Calculated properties

## ordered ZnSe0.6Te0.4 in Imm2
DFT-PBEsol results
electron effective mass m*: 0.09 m₀

## Ti2CdSi in Imma
DFT-PBEsol results
density: 6.162 g/cm³
average nearest-neighbour interatomic distance: 2.692 Å
a-axis lattice constant: 7.786 Å
lattice parameter b: 7.928 Å
c-axis length: 8.250 Å

## PdCuSn8 in C222
DFT-PBEsol results
formation energy per atom: -0.16 eV atom⁻¹

## GaP (gallium phosphide) in R-3m
WC results
computed minimum direct band gap: 1.195 eV
experiment: GaP (F-43m): smallest direct gap 2.9 eV

## ordered Mg0.5Zn0.5O in R-3m, (0001) in-plane biaxial strain of +0.75%
DFT-PBE results
remark: without LO-TO splitting
highest-frequency Γ mode without LO–TO splitting: 514 cm-1

## MgCdZn3Te5 in R3m
DFT-PBEsol results
electron effective mass m*: 0.09 m₀

## Sc2Ru2AsP in P-6
MACE-MPA-0 (machine-learned potential) results
V/N: 15.8 Å3/atom

## Al2AsBi in P3m1
LDA+SOC results
remark: doubtful
Hill shear modulus: 26.12 GPa
VRH-averaged elastic modulus E: 67.70 GPa
elastic constant C11: 94.47 GPa
elastic constant C12: 41.05 GPa
elastic constant C13: 28.46 GPa
elastic constant C33: 113.1 GPa

## W3VS8 in Pmm2, +0.8% [100] uniaxial strain
GFN1-xTB (tight binding) results
mean density of states in a window of roughly ±0.4 eV centred on E_F: 0.393 states/eV per atom
strain energy: 0.600 meV per atom
uniaxial normal stress (compression negative): 1.308 GPa

## Si2N2O (disilicon dinitride oxide) in Cmc21
DFT (LDA) results
remark: doubtful: it includes the strain energy of another functional's geometry
formation energy per atom: -2.02 eV atom⁻¹
experiment: formation enthalpy -925 kJ/mol (sinoite, 298.15 K)

## MnGaSe2Br in P2/m
LDA (VWN) results
remark: not the ground state
net magnetization: 0.93 μB/atom

## hexagonal molybdenum phosphide, (0001) in-plane biaxial strain of +1.2%
DFT-PBEsol results
lowest zone-center optical phonon frequency (negative if imaginary): 398.4 cm-1

## Mo2P3F3 in Cmmm, at 6 GPa
r²SCAN+SOC results
mean density of states in a window of roughly ±0.2 eV centred on E_F: 0.373 states/eV per atom

## K2Mg2SbBi in P4mm
DFT-PBE results
computed minimum direct band gap: 0.785 eV

## PbZnF4 in Cmmm
DFT (LDA) results
V/N: 14.9 Å3/atom

## WPbSi2O8 in Pmmm
revPBE results
remark: doubtful
mean density of states in a window of roughly ±0.4 eV centred on E_F: 0.328 states/eV per atom

## rock salt europium monoxide
MACE-MPA-0 (machine-learned potential) results
V/N: 16.4 Å3/atom
experiment: volume 17.01 Å³/atom (diffraction)

## CoNiCu2 in R-3m
DFT-PBEsol results
ħω_p,c: 4.930 eV
orientationally averaged ρλ figure of merit: 6.705 10⁻¹⁶ Ω m²
in-plane ρλ product: 5.652 10⁻¹⁶ Ω m²
ρ_0 × λ (∥ c): 10.69 10⁻¹⁶ Ω m²

## TiNbC in P3m1, (0001) in-plane biaxial strain of -1.5%
DFT-PBE results
out-of-plane strain ε_⊥ for the (0001) orientation: 0.752 %

## AlBAs2 in R3m, +3.6% [1-100] uniaxial strain
DFT-PBE results
V/N: 19.1 Å3/atom

## hexagonal nickel antimonide, -1% [0001] uniaxial strain
MACE-MPA-0 (machine-learned potential) results
lowest zone-center optical phonon frequency (negative if imaginary): 122.2 cm-1

## CaIrO3 in Cmcm, +0.8% biaxial strain in the (001) plane
DFT-PBE results
net magnetization: 0.00 μB/atom
experiment: unstrained CaIrO3 (Cmcm): saturation moment per atom 0.008 μB (polycrystal, 5 K, SQUID magnetometry)

## VNbO4 in Cmmm, (100) in-plane biaxial strain of +1%
DFT-PBE results
longest center-to-vertex distance in the V coordination polyhedron: 2.060 Å
out-of-plane strain ε_⊥ for the (100) orientation: -0.344 %

## VTeSe in P3m1
DFT (LDA) results
mean density of states in a window of roughly ±0.2 eV centred on E_F: 0.898 states/eV per atom
average electron speed at the Fermi level: 2.682 10⁵ m/s
DOS spin polarization near E_F: 0.30 %
largest atomic spin magnetic moment: 0.226 μ_B